First-principles data

r²SCAN+rVV10 predicts that SbSiSe4 (R-3m) has a ΔHf of -0.23 eV/atom.
r²SCAN+rVV10 gives Ag2TeO2 (P321, No. 150) a net magnetic moment μ of 0.00 μ_B/atom.
r²SCAN+rVV10 gives Ga3CrTe6 (C2/m, No. 12) a theoretical minimum direct band gap of 0.30 eV.
r²SCAN+rVV10 gives Al2HfTe5 (C2/m) a ΔHf of -0.67 eV/atom.
r2SCAN gives Sr3TaO5 (R3, No. 146) a volume of 16.4 Å3/atom.
r²SCAN+rVV10 predicts that Hf2S5 (P21/m) has a volume of 21.4 Å3/atom.
r²SCAN+U gives perovskite CdVO3 (Pnma) a volumetric mass density of 6.58 g cm⁻³ and an energy relative to competing phases of 45 meV per atom.
r²SCAN+rVV10 predicts that the Li2Pd(OH)6(10-11) surface (P-3, No. 147) has a surface formation energy of 0.51 J/m^2.
r²SCAN+rVV10 predicts that β-InSe (P63/mmc) has a theoretical minimum direct band gap of 0.85 eV. Experimentally, it has a band gap of 1.34 eV (as the energy of the lowest free exciton, at 17 K, by optical absorption, on a single crystal).
r²SCAN+rVV10 predicts that Mn3As2 (Ibam, No. 72) has a maximum magnetic moment on an individual atom of 3.97 μ_B, a net magnetization of 0.00 T and a lowest energy among non-FM spin configurations, referenced to FM of -433.6 meV per magnetic atom. As measured, Mn3As2 (C2/m) has an ordered moment of 4.48 μB (for Mn, give or take 0.13, the largest of four Mn sites, at 3 K, by neutron diffraction, on a powder) and a net moment of 0.198 μB/atom (in a field of 10 kOe, at a low temperature, by magnetometry, on a powder).
r²SCAN+rVV10 predicts that CdMoTe2 (R-3m, No. 166) has a volume of 25.6 Å3/atom.
r2SCAN gives Zr5O3 (Cmc21, No. 36) a volumetric mass density of 6.90 g cm⁻³, an energy relative to competing phases of 16 meV per atom, a cohesive energy per atom of 6.82 eV/atom and a N(EF) of 0.28 per eV per atom.
rev-vdW-DF2 gives PdGeS3 (Pmma, No. 51) a ΔHf of -0.37 eV/atom.
r²SCAN+rVV10 predicts that La2FeS4 (P2/c) has a volumetric mass density of 4.53 g cm⁻³, an energy relative to competing phases of 74 meV per atom and a cohesive energy per atom of 5.56 eV/atom. Experimentally, La2FeS4 (monoclinic superstructure) has a density of 4.98 g/cm³ (X-ray density, X-ray diffraction).
r2SCAN gives Cu5AlO4 (P-1, No. 2) a net magnetic moment μ of 0.00 μ_B/atom.
r²SCAN+rVV10 gives CuAg2P (P1, No. 1) a theoretical E_gap of 0.00 eV.
r2SCAN gives calcium pyroarsenate (Imma, No. 74) a B0 of 178 GPa.
r²SCAN+rVV10 gives ZrAs2O5 (C2/c, No. 15) a theoretical minimum direct band gap of 3.51 eV.
r2SCAN predicts that FePd2Te2 (P21/m, No. 11) has a volume of 20.8 Å3/atom.
r²SCAN+rVV10 predicts that VSb3S6 (P21/m) has a ΔHf of -0.53 eV/atom.
r²SCAN+U gives AgCuRhTiO4 (Cm) a net magnetic moment μ of 0.01 μ_B/atom.
r2SCAN gives SrHgSb2O7 (Imma, No. 74) an electronic contribution to the dielectric constant from r2SCAN of 4.17.
r2SCAN gives Sr3La2Sb4 (P21, No. 4) a volume of 35.4 Å3/atom.
r²SCAN+rVV10 gives Ga3S7 (Cc, No. 9) a theoretical minimum direct band gap of 2.41 eV.